Calculated properties

crystal	symmetry	case	method	result	lab value
tetragonal MgCu2F8	I422, #97	-	DFT-r2SCAN	lowest photon energy hν with α ≥ 10 μm⁻¹ 1.823 eV; reflectivity at 589 nm 14.99 %; refractive index at 589 nm 2.039; extinction coefficient κ (λ = 589 nm) 0.599; refractive index at 193 nm 0.862; extinction coefficient κ (λ = 193 nm) 0.070	-
orthorhombic CuSbS2	Pnma, #62	at 3 GPa	GW (G₀W₀@PBEsol)	lowest photon energy hν with α ≥ 10 μm⁻¹ 2.002 eV; reflectivity at 589 nm 43.24 %; refractive index at 589 nm 4.728; extinction coefficient κ (λ = 589 nm) 0.715; refractive index at 193 nm 1.948; extinction coefficient κ (λ = 193 nm) 2.150	-
ST12 Si	-	-	DFT-PBEsol	lowest photon energy hν with α ≥ 10 μm⁻¹ 1.665 eV; reflectivity at 589 nm 61.38 %; refractive index at 589 nm 7.100; extinction coefficient κ (λ = 589 nm) 2.816; refractive index at 193 nm 0.649; extinction coefficient κ (λ = 193 nm) 2.694	Si (Fd-3m): refractive index = 3.42 (mid-infrared)
orthorhombic SrPbPBr	Pmm2, #25	-	GW (G₀W₀@PBE)	lowest photon energy hν with α ≥ 10 μm⁻¹ 2.400 eV; reflectivity at 589 nm 23.43 %; refractive index at 589 nm 2.874; extinction coefficient κ (λ = 589 nm) 0.076; refractive index at 193 nm 1.105; extinction coefficient κ (λ = 193 nm) 1.398	-
triclinic BeAg2SnTe3S	P1, #1	-	r²SCANh	lowest photon energy hν with α ≥ 10 μm⁻¹ 1.994 eV; reflectivity at 589 nm 37.94 %; refractive index at 589 nm 4.013; extinction coefficient κ (λ = 589 nm) 0.859; refractive index at 193 nm 2.018; extinction coefficient κ (λ = 193 nm) 2.121	-
monoclinic BaSF6	C2, #5	-	DFT-PBEsol	lowest photon energy hν with α ≥ 10 μm⁻¹ 4.384 eV; reflectivity at 589 nm 6.739 %; refractive index at 589 nm 1.701; extinction coefficient κ (λ = 589 nm) 0.000; refractive index at 193 nm 1.536; extinction coefficient κ (λ = 193 nm) 0.683	-
2H-WSe2	P63/mmc	-	DFT (LDA)	lowest photon energy hν with α ≥ 10 μm⁻¹ 1.929 eV; reflectivity at 589 nm 42.34 %; refractive index at 589 nm 4.591; extinction coefficient κ (λ = 589 nm) 0.770; refractive index at 193 nm 1.806; extinction coefficient κ (λ = 193 nm) 2.380	refractive index = 4.5 (at 589 nm, only one index listed)
orthorhombic Zn2PN3	Cmce, #64	-	DFT-HSE06	lowest photon energy hν with α ≥ 10 μm⁻¹ 4.702 eV; reflectivity at 589 nm 16.38 %; refractive index at 589 nm 2.360; extinction coefficient κ (λ = 589 nm) 0.000; refractive index at 193 nm 2.768; extinction coefficient κ (λ = 193 nm) 0.869	-
trigonal Al6TeSe2S3	P3m1, #156	-	rev-vdW-DF2	lowest photon energy hν with α ≥ 10 μm⁻¹ 2.615 eV; reflectivity at 589 nm 27.31 %; refractive index at 589 nm 3.188; extinction coefficient κ (λ = 589 nm) 0.056; refractive index at 193 nm 1.599; extinction coefficient κ (λ = 193 nm) 2.274	-
YGeTaO6	P312	-3% biaxial strain in the (0001) plane	N12	lowest photon energy hν with α ≥ 10 μm⁻¹ 4.533 eV; reflectivity at 589 nm 13.62 %; refractive index at 589 nm 2.170; extinction coefficient κ (λ = 589 nm) 0.000; refractive index at 193 nm 2.060; extinction coefficient κ (λ = 193 nm) 0.884	-
ZrSnSi2O8	I-4	-3% biaxial strain in the (001) plane	DFT-HSE06	lowest photon energy hν with α ≥ 10 μm⁻¹ 5.908 eV; reflectivity at 589 nm 10.06 %; refractive index at 589 nm 1.929; extinction coefficient κ (λ = 589 nm) 0.000; refractive index at 193 nm 2.312; extinction coefficient κ (λ = 193 nm) 0.303	-
triclinic NaSO4	P-1, #2	-	DD-r²SCANH	lowest photon energy hν with α ≥ 10 μm⁻¹ 11.30 eV; reflectivity at 589 nm 3.242 %; refractive index at 589 nm 1.439; extinction coefficient κ (λ = 589 nm) 0.000; refractive index at 193 nm 1.491; extinction coefficient κ (λ = 193 nm) 0.000	-
monoclinic KCN	Cc, #9	-	mTASK	lowest photon energy hν with α ≥ 10 μm⁻¹ 8.555 eV; reflectivity at 589 nm 2.845 %; refractive index at 589 nm 1.406; extinction coefficient κ (λ = 589 nm) 0.000; refractive index at 193 nm 1.524; extinction coefficient κ (λ = 193 nm) 0.000	KCN (cubic, Fm-3m): refractive index = 1.41 (at 589 nm)
tetragonal Pb2Zn2SeTe3	P-4m2, #115	-	DFT-HSE06	lowest photon energy hν with α ≥ 10 μm⁻¹ 1.864 eV; reflectivity at 589 nm 32.59 %; refractive index at 589 nm 3.567; extinction coefficient κ (λ = 589 nm) 0.557; refractive index at 193 nm 1.261; extinction coefficient κ (λ = 193 nm) 1.926	-
tetragonal GeSe2	P41212, #92	+4.5% shear strain between [100] and [001]	SCAN	lowest photon energy hν with α ≥ 10 μm⁻¹ 2.068 eV; reflectivity at 589 nm 34.77 %; refractive index at 589 nm 3.779; extinction coefficient κ (λ = 589 nm) 0.579; refractive index at 193 nm 1.944; extinction coefficient κ (λ = 193 nm) 1.832	unstrained GeSe2 (phase not stated): refractive index = 3.32 (at 589 nm, greatest principal value)
SnPbMg2Se2Te2	P3m1	-3% biaxial strain in the (0001) plane	SCAN	lowest photon energy hν with α ≥ 10 μm⁻¹ 2.271 eV; reflectivity at 589 nm 34.68 %; refractive index at 589 nm 3.853; extinction coefficient κ (λ = 589 nm) 0.205; refractive index at 193 nm 1.725; extinction coefficient κ (λ = 193 nm) 1.681	-
monoclinic Na2Li2TiS2O2	C2/m, #12	at 8 GPa	DFT-r2SCAN	lowest photon energy hν with α ≥ 10 μm⁻¹ 1.949 eV; reflectivity at 589 nm 25.45 %; refractive index at 589 nm 2.818; extinction coefficient κ (λ = 589 nm) 0.737; refractive index at 193 nm 2.049; extinction coefficient κ (λ = 193 nm) 1.215	-
rhombohedral S	-	-2.25% biaxial strain in the (11-20) plane	DD-r²SCANH	lowest photon energy hν with α ≥ 10 μm⁻¹ 4.769 eV; reflectivity at 589 nm 16.23 %; refractive index at 589 nm 2.349; extinction coefficient κ (λ = 589 nm) 0.000; refractive index at 193 nm 2.479; extinction coefficient κ (λ = 193 nm) 1.545	unstrained S (α, orthorhombic, Fddd): refractive index = 2.0377 (at 589 nm, orthorhombic)
orthorhombic Sr2CdPBi	Cmc21, #36	-	LC-ωPBE	lowest photon energy hν with α ≥ 10 μm⁻¹ 5.763 eV; reflectivity at 589 nm 17.99 %; refractive index at 589 nm 2.473; extinction coefficient κ (λ = 589 nm) 0.000; refractive index at 193 nm 3.869; extinction coefficient κ (λ = 193 nm) 0.535	-
Ruddlesden-Popper Ba2SnO4	-	-	DFT-HSE06	lowest photon energy hν with α ≥ 10 μm⁻¹ 5.368 eV; reflectivity at 589 nm 9.956 %; refractive index at 589 nm 1.922; extinction coefficient κ (λ = 589 nm) 0.000; refractive index at 193 nm 2.333; extinction coefficient κ (λ = 193 nm) 0.354	-
hexagonal delafossite YCuO2	-	-4.5% biaxial strain in the (0001) plane	evGW0@r²SCAN	lowest photon energy hν with α ≥ 10 μm⁻¹ 4.414 eV; reflectivity at 589 nm 12.51 %; refractive index at 589 nm 2.095; extinction coefficient κ (λ = 589 nm) 0.000; refractive index at 193 nm 1.773; extinction coefficient κ (λ = 193 nm) 0.712	-
rhombohedral YSc3O6	R-3, #148	-	DFT-r2SCAN	lowest photon energy hν with α ≥ 10 μm⁻¹ 4.986 eV; reflectivity at 589 nm 12.12 %; refractive index at 589 nm 2.068; extinction coefficient κ (λ = 589 nm) 0.000; refractive index at 193 nm 2.521	-
tetragonal Hf2ZrSnO8	P-42m, #111	-	mBEEF	lowest photon energy hν with α ≥ 10 μm⁻¹ 4.584 eV; reflectivity at 589 nm 14.22 %; refractive index at 589 nm 2.211; extinction coefficient κ (λ = 589 nm) 0.000; refractive index at 193 nm 2.666; extinction coefficient κ (λ = 193 nm) 0.711	-
tetragonal Pb2CuInO3S	P4/nmm, #129	-	DFT-PBEsol	lowest photon energy hν with α ≥ 10 μm⁻¹ 1.626 eV; reflectivity at 589 nm 31.19 %; refractive index at 589 nm 3.255; extinction coefficient κ (λ = 589 nm) 0.903; refractive index at 193 nm 1.829; extinction coefficient κ (λ = 193 nm) 2.061	-
stannite Cu2ZnGeS4	I-42m	+4.5% shear strain between [001] and [100]	DFT-PBEsol	lowest photon energy hν with α ≥ 10 μm⁻¹ 1.498 eV; reflectivity at 589 nm 26.77 %; refractive index at 589 nm 2.966; extinction coefficient κ (λ = 589 nm) 0.685; refractive index at 193 nm 2.402; extinction coefficient κ (λ = 193 nm) 1.926	unstrained Cu2ZnGeS4 (I-4): refractive index = 2.65 (at 886 nm, variable-angle spectroscopic ellipsometry)
B1 MgTe	-	+1% uniaxial strain along [001]	DFT-PBEsol	lowest photon energy hν with α ≥ 10 μm⁻¹ 2.442 eV; reflectivity at 589 nm 33.62 %; refractive index at 589 nm 3.759; extinction coefficient κ (λ = 589 nm) 0.015; refractive index at 193 nm 1.140; extinction coefficient κ (λ = 193 nm) 2.696	-
tetragonal AgCuZnSiSe4	I-4, #82	-	DFT-HSE06	lowest photon energy hν with α ≥ 10 μm⁻¹ 2.990 eV; reflectivity at 589 nm 21.95 %; refractive index at 589 nm 2.755; extinction coefficient κ (λ = 589 nm) 0.133; refractive index at 193 nm 2.293; extinction coefficient κ (λ = 193 nm) 1.548	-
monoclinic CdGeZn2O4	P2/m, #10	on the lattice of CdSnZn2O4	DFT-r2SCAN	lowest photon energy hν with α ≥ 10 μm⁻¹ 2.495 eV; reflectivity at 589 nm 25.07 %; refractive index at 589 nm 2.969; extinction coefficient κ (λ = 589 nm) 0.307; refractive index at 193 nm 1.761; extinction coefficient κ (λ = 193 nm) 1.136	-
tetragonal Ca2TiO4	I4/mmm, #139	-	DFT-r2SCAN	lowest photon energy hν with α ≥ 10 μm⁻¹ 3.658 eV; reflectivity at 589 nm 15.10 %; refractive index at 589 nm 2.271; extinction coefficient κ (λ = 589 nm) 0.000; refractive index at 193 nm 2.304; extinction coefficient κ (λ = 193 nm) 1.003	-
Zr4Au4AlGa3	P-43m	-	r²SCANh	lowest photon energy hν with α ≥ 10 μm⁻¹ 1.435 eV; reflectivity at 589 nm 47.64 %; refractive index at 589 nm 5.209; extinction coefficient κ (λ = 589 nm) 1.115; refractive index at 193 nm 1.721; extinction coefficient κ (λ = 193 nm) 2.052	-
tetragonal VAsO5	P4/nmm, #129	-	r²SCAN+D3(BJ)	lowest photon energy hν with α ≥ 10 μm⁻¹ 2.970 eV; reflectivity at 589 nm 18.06 %; refractive index at 589 nm 2.478; extinction coefficient κ (λ = 589 nm) 0.004; refractive index at 193 nm 1.558; extinction coefficient κ (λ = 193 nm) 1.182	-
triclinic Te2O3F2	P-1, #2	-	r²SCANh	lowest photon energy hν with α ≥ 10 μm⁻¹ 4.866 eV; reflectivity at 589 nm 11.90 %; refractive index at 589 nm 2.053; extinction coefficient κ (λ = 589 nm) 0.000; refractive index at 193 nm 2.134; extinction coefficient κ (λ = 193 nm) 1.122	-